| formula | symmetry | system | measured | functional | remark | result |
|---|---|---|---|---|---|---|
| ZrMnPt2 | Pmmm | +1% biaxial strain in the (001) plane | - | PBEsol+DMFT | not the ground state | maximum dynamically screened moment of a d shell in the paramagnetic state 3.055 Bohr magnetons; max. instantaneous d moment 3.329 Bohr magnetons |
| W$_4$Te$_7$S | Pm | under biaxial strain of -1.5% in the (001) plane | - | rVV10 | - | calculated E$_g$ 0.00 eV |
| Sc$_4$P$_2$Se$_3$ | C2/m | - | - | SevenNet-0 (machine-learned potential) | - | atomic volume 22.9 A^3/atom |
| Ba4AgAu2Bi | R-3m | - | - | DFT (r2SCAN) | - | electronic DOS in a window of about ±0.2 eV centered on the Fermi energy 0.603 states/eV per atom |
| β-tungstia | Pbcn | pressurized to 4 GPa | WO3 (P21/c) at ambient pressure: volume 13.22 Å³/atom (diffraction) | MACE-MPA-0 (machine-learned potential) | - | atomic volume 13.4 A^3/atom |
| Zn2LuSbO6 | C2/m | - | - | PBE0 | - | calculated E$_g$ 4.24 eV |
| Ag$_3$Ga$_2$ | P-3m1 | - | - | DFT (r2SCAN) | - | heat of formation 0.08 eV per atom |
| Pb$_2$HfTiO$_6$ | Fm-3m | - | - | DFT-PBEsol | doubtful | electron effective mass m* 0.76 m_e |
| La$_2$FeAlO$_6$ | P4/mmm | - | - | DFT (LDA) | - | electronic DOS in a window of about ±0.2 eV centered on the Fermi energy 0.272 states/eV per atom; spin polarization around the Fermi energy -69.68 %; max. atomic spin moment m$_s$ 3.629 Bohr magnetons |
| Li2MnCl4 | I-4 | - | - | hybrid DFT (HSE06) | - | electron effective mass m* 0.47 m_e |
| BaSrIrMg | R3m | +2.4% biaxial strain in the (0001) plane, other dimensions held | - | vdW-DF2 | doubtful | average v$_F$ 3.977 10⁵ m/s |
| XeC$_2$O$_4$F$_2$ | C2/m | under biaxial strain of -1.5% in the (100) plane | - | rVV10 | - | lowest optical phonon frequency at Γ (imaginary shown as negative) 55.53 cm⁻¹ |
| Al$_7$As$_3$Sb$_4$ | R3 | - | - | PET-MAD-S 1.6 (machine-learned potential) | - | lowest optical phonon frequency at Γ (imaginary shown as negative) 76.74 cm⁻¹ |
| K$_2$TaNbO$_6$ | Cm | [001] axis strained uniaxially by +2% | - | TASK | doubtful | hole effective mass (harmonic mean over directions) 1.653 m_e |
| NaLi$_5$S$_6$ | R32 | - | - | SevenNet-0 (machine-learned potential) | - | bulk modulus B 32 GPa |
| MgCd$_3$O$_4$ | Cmmm | Imma ordering | - | DFT-PBEsol | - | configurational energy (Cmmm ordering taken as zero) 0.000 meV atom⁻¹ |
| Sc$_3$Ir$_2$Hg$_3$ | P-62m | fixed Sc$_3$Ir$_2$Ag$_3$ cell | - | DFT (r2SCAN) | - | electronic DOS in a window of about ±0.2 eV centered on the Fermi energy 0.599 states/eV per atom; polycrystalline shear modulus in the Voigt-Reuss-Hill approximation 50.79 GPa; VRH Young's modulus 136.4 GPa; elastic constant C$_{11}$ 226.6 GPa; elastic constant C$_{12}$ 124.5 GPa; elastic constant C$_{13}$ 110.5 GPa |
| Si$_5$Ge$_6$C | Pm | pressurized to 3 GPa | - | DFT (r2SCAN) | - | electronic DOS in a window of about ±0.4 eV centered on the Fermi energy 0.053 states/eV per atom |
| LaZnGa | P6$_3$/mmc | - | - | OFR2 | doubtful: it includes the strain energy of another functional's geometry | heat of formation -0.58 eV per atom |
| CsTaF$_3$ | P6$_3$/mmc | - | - | mBEEF | doubtful: differences from other cells or methods may come from unequal k-meshes, smearings or other settings | electronic DOS in a window of about ±0.2 eV centered on the Fermi energy 0.058 states/eV per atom |
| Ta$_3$B$_4$ | Immm | under biaxial strain of +2.4% in the (001) plane | unstrained Ta3B4 (Immm): volume 10.30 Å³/atom (diffraction) | DFT-PBEsol | - | atomic volume 10.6 A^3/atom |
| TaPt$_6$Pb | P4/mmm | - | - | DFT (r2SCAN) | - | heat of formation -0.43 eV per atom |
| GeHfO3 | P4mm | - | - | hybrid DFT (HSE06) | doubtful: two programs disagree under PBEsol | median photon energy hν for optical transitions 8.019 eV |
| TaNi$_6$Sb | P4/mmm | - | - | DFT (r2SCAN) | without LO-TO splitting | highest-frequency Γ mode without LO–TO splitting 254 cm⁻¹ |
| Zr3NbCN2 | Imm2 | - | - | DFT (r2SCAN) | - | electronic DOS in a window of about ±0.2 eV centered on the Fermi energy 0.437 states/eV per atom |
| CuAl$_8$ | I4/mmm | +2% (001) biaxial strain, out-of-plane dimension fixed | - | hybrid DFT (HSE06) | - | calculated E$_g$ 0.00 eV |
| W2Ru7Co | P3m1 | - | - | DFT (LDA) | - | net magnetization 0.02 μ_B/atom |
| indium(II) selenide (InSe) | C2/m | [100] axis strained uniaxially by -1% | unstrained InSe (rhombohedral, R3m): smallest direct gap 1.35 eV | HSE06+D3 | - | calculated direct gap E$_g$,dir 2.062 eV; E$_{strain}$ 0.491 meV atom⁻¹; σ$_{uniaxial}$ (tensile > 0) -0.617 GPa |
| nickel monogermanide (NiGe) | P2$_1$3 | - | - | OFR2 | doubtful: the average over energy may be far from the value at the Fermi level itself, and can even change the other way | electronic DOS in a window of about ±0.2 eV centered on the Fermi energy 0.411 states/eV per atom |
| Ba$_2$IrO$_4$ | I4/mmm | under biaxial strain of +2% in the (001) plane | - | rev-vdW-DF2 | - | atomic volume 16.1 A^3/atom |
| La$_2$NiPtO$_6$ | C2/m | magnetic ordering: UUD | - | hybrid DFT (HSE06) | - | calculated E$_g$ 3.45 eV |
| Cr$_5$Ir | P4/mmm | under biaxial strain of -2% in the (100) plane | - | GAM | doubtful | calculated E$_g$ 0.00 eV |